First-principles data

1. CsIO3 [R3m]: r2SCAN+D4 minimum optical phonon frequency ω_min at the Γ point (imaginary modes negative) 81.97 cm-1, average electronic part of the relative permittivity 3.259, orientationally averaged refractive index in the long-wavelength limit 1.805, extraordinary minus ordinary refractive index -0.117
2. Mg₂ZrCu₄Ge [P4/mmm, tetragonal]: HSE06 V/N 16 Å³ per atom
3. RhPtZnGa [Pmmm, orthorhombic]: MS0 enthalpy of formation -0.6 eV per atom
4. Ag₃In₂GaO₆ [C2/m, monoclinic]: OFR2 electron effective mass m* 0.30 m_0
5. Nb2BP [P63/mmc]: HSE06 bulk modulus B_0 226 GPa
6. MgCdSi₂Sb₃P [P1, triclinic]: GGA-PBEsol (remark: doubtful) static relative permittivity 16
7. Si₃Ge₇ [R3m, rhombohedral]: PET-OMat-S (machine-learned potential) V/N 23 Å³ per atom
8. B2 strontium oxide: PET-OMAD-S (machine-learned potential) V/N 15 Å³ per atom; vs measured: SrO (Fm-3m): volume = 17.18 Å³/atom (diffraction)
9. Ti₆AgSn₂ [P-62m, hexagonal]: r2SCAN+SOC V/N 18 Å³ per atom
10. HfZrCTe [P-6m2, hexagonal]: GGA-PBEsol electron-phonon resistivity at 300 K 14 uOhm cm
11. SnSe₂ (tin diselenide) [I-42d, tetragonal], -3% uniaxial deformation along [110]: HSE06 theoretical bandgap energy 2.3 eV; vs measured: unstrained SnSe2 (CdI2 type (C6), P-3m1): band gap = 1.0 eV (indirect)
12. V₅Ge [Cmmm, orthorhombic]: GGA-PBEsol density of states within about 0.2 eV of the Fermi energy 0.904 states/eV per atom, G_VRH 69.09 GPa, Young's modulus (Voigt–Reuss–Hill average) 185.6 GPa, isotropic Poisson ratio (VRH) 0.344, longitudinal wave speed c_L in a polycrystal 6.460 km s⁻¹, transverse acoustic velocity v_T in polycrystalline form 3.154 km s⁻¹
13. K4SSe [P4/mmm]: MS-B86bl (remark: doubtful) harmonic mean of the directional hole effective masses 4.565 m_0
14. Pb₃Ge₂HgTe₆ [C2/m, monoclinic]: GGA-PBEsol density 8.089 g/cm3, average distance from each atom to its closest neighbor 3.019 Å, a 19.22 Å, b lattice parameter 4.357 Å, unit cell dimension c 8.719 Å, lattice angle β of the conventional cell 103.0 °
15. Ba2N2Br [C2/c]: r²SCAN minimum optical phonon frequency ω_min at the Γ point (imaginary modes negative) 57.88 cm-1
16. hexagonal ZrO [P-62m], +1.6% uniaxial strain along [1-100]: r²SCAN minimum optical phonon frequency ω_min at the Γ point (imaginary modes negative) 189.2 cm-1
17. LiCu3 [Pm-3m], +3.6% shear strain between [110] and [001]: HSE06 minimum optical phonon frequency ω_min at the Γ point (imaginary modes negative) 154.9 cm-1
18. Nb₅Ru [P4/mmm, tetragonal], +1.6% uniaxial deformation along [100]: r2SCAN+rVV10 density of states within about 0.2 eV of the Fermi energy 0.756 states/eV per atom
19. GeSi₃ [P-4m2, tetragonal], +0.8% uniaxial deformation along [100]: GFN1-xTB (tight binding) elastic strain energy 0.507 meV per atom, σ_uniaxial (tensile > 0) 0.903 GPa
20. FePd (iron palladium) [I4₁/amd, tetragonal]: MEAM (force field) (remark: without LO-TO splitting) highest optical phonon frequency at Γ 207 cm-1
21. alpha-quartz silica, +1.5% uniaxial deformation along [0001]: PET-OMat-S+D3(BJ) (machine-learned potential) V/N 13 Å³ per atom; vs measured: unstrained SiO2 (P3221): volume = 12.57 Å³/atom (diffraction)
22. HfVS4 [P2/m]: vdW-DF-C09 total magnetic moment per atom 0.2 Bohr magnetons per atom
23. LaYTa₂O₈ [P2, monoclinic], -2.4% biaxial strain parallel to (001): SevenNet-0+D3(BJ) (machine-learned potential) elastic strain energy 10.38 meV per atom, mean in-plane normal stress in the tension-positive convention -5.431 GPa
24. InAl₂NP₂ [I-4m2, tetragonal], -3% uniaxial deformation along [001]: WC theoretical bandgap energy 0.6 eV